DFT results

Ba2MnCoO6 (space group P-3m1) | LDA+U | DOS within ~0.4 eV of E$_F$ 0.416 states/eV per atom | electron spin polarization in an energy window around E$_F$ -60.14 % | highest spin moment of any atom 2.931 μ_B
AlAsGa$_3$N$_3$ (space group P3m1, no. 156) | PBE+D3(BJ) | DOS within ~0.4 eV of E$_F$ 0.140 states/eV per atom
Ge$_2$MoSi$_4$W$_2$ (space group Fmm2, no. 42) | optB86b-vdW | DOS within ~0.4 eV of E$_F$ 0.160 states/eV per atom
Co3NiSi8 (space group Cmmm), neutral H interstitial, 24-atom cell | LDA | DOS within ~0.4 eV of E$_F$ 0.210 states/eV per atom
K (space group Im-3m) | PBE+rVV10L | DOS within ~0.4 eV of E$_F$ 0.764 states/eV per atom | Drude plasma energy ħω_p averaged over directions 4.286 eV | orientation-averaged ρλ product 21.29 10⁻¹⁶ Ω m² [observed: plasma energy = 3.94 eV (from optical plasma edge, core polarisation neglected)]
Co$_6$TaW (space group P$\bar{6}$m2, no. 187) | GGA-PBEsol | DOS within ~0.4 eV of E$_F$ 0.963 states/eV per atom | highest spin moment of any atom 0.009 μ_B
Zr6CN5 (space group P2/m), neutral C-on-N antisite (site 2 of 3), 24-atom cell | r²SCAN | DOS within ~0.4 eV of E$_F$ 0.252 states/eV per atom
TaMoSe4 (space group P-3m1) | LDA (remark: doubtful: the average over energy may be far from the value at the Fermi level itself, and can even change the other way) | DOS within ~0.4 eV of E$_F$ 0.356 states/eV per atom
CSZr$_2$ MAX phase (space group P6$_3$/mmc, no. 194), phosphorus-for-carbon substitution, 1 in 8 | GGA-PBE | DOS within ~0.4 eV of E$_F$ 0.260 states/eV per atom
Pt$_4$S$_3$Se$_5$ (space group P3m1, no. 156), niobium-for-platinum substitution (site 4 of 4), 1 in 12 | rev-vdW-DF2 | DOS within ~0.4 eV of E$_F$ 0.241 states/eV per atom
AsIn$_2$N (space group P3m1, no. 156), silicon-for-nitrogen substitution (site 1 of 2), 12.5% Si | PBEsol+D3(BJ) | DOS within ~0.4 eV of E$_F$ 0.151 states/eV per atom
TaGeSi (space group Cm) | r²SCAN | DOS within ~0.4 eV of E$_F$ 0.266 states/eV per atom
fcc Al | r²SCAN | DOS within ~0.4 eV of E$_F$ 0.374 states/eV per atom | Drude plasma energy ħω_p averaged over directions 12.34 eV | orientation-averaged ρλ product 5.375 10⁻¹⁶ Ω m² [observed: plasma energy = 14.75 eV (fcc, optical), product of resistivity and mean free path = 7.6 10⁻¹⁶ Ω m² (single crystal, by Fuchs' model, residual resistivity against thickness)]
TaVNbWO8 (space group Imm2) | GGA-PBE | DOS within ~0.4 eV of E$_F$ 0.352 states/eV per atom
VMoN2 (space group P63/mmc), neutral V-on-Mo antisite, 32-atom cell | GGA-PBE | DOS within ~0.4 eV of E$_F$ 0.311 states/eV per atom
MoS$_2$Se$_2$V (space group P$\bar{6}$m2, no. 187) | revPBE | DOS within ~0.4 eV of E$_F$ 0.193 states/eV per atom | electron spin polarization in an energy window around E$_F$ -15.17 % | highest spin moment of any atom 0.982 μ_B
BiRuO3 (space group R3c) | GGA-PBE (remark: doubtful) | DOS within ~0.4 eV of E$_F$ 0.628 states/eV per atom
AlNi (space group Cmmm, no. 65), palladium-for-nickel substitution, under -2% of biaxial strain in the (110) plane, 6.25% Pd | GGA-PBEsol | DOS within ~0.4 eV of E$_F$ 0.423 states/eV per atom
1T-Se$_2$Ta (space group P$\bar{3}$m1, no. 164), aluminum-for-tantalum substitution, under -3% of biaxial strain in the (0001) plane, 25% Al | LDA | DOS within ~0.4 eV of E$_F$ 0.306 states/eV per atom
Ge$_3$PbSi$_2$ (space group Cm, no. 8) | GGA-PBEsol | DOS within ~0.4 eV of E$_F$ 0.104 states/eV per atom
FeNO$_2$Sr (space group P4/mmm, no. 123), carbon-for-nitrogen substitution, 16.7% C | GGA-PBE | DOS within ~0.4 eV of E$_F$ 0.481 states/eV per atom | electron spin polarization in an energy window around E$_F$ -14.37 % | M$_{tot}$ per cell 12.21 μ_B | highest spin moment of any atom 2.229 μ_B
CGeTi$_2$ MAX phase (space group P6$_3$/mmc, no. 194) | GGA-PBE | DOS within ~0.4 eV of E$_F$ 0.418 states/eV per atom
NbTe$_4$W (space group Cm, no. 8) | LDA | DOS within ~0.4 eV of E$_F$ 0.468 states/eV per atom
ThCr2Si2-type As$_2$BaRh$_2$ (space group I4/mmm, no. 139) | GGA-PBEsol | DOS within ~0.4 eV of E$_F$ 0.643 states/eV per atom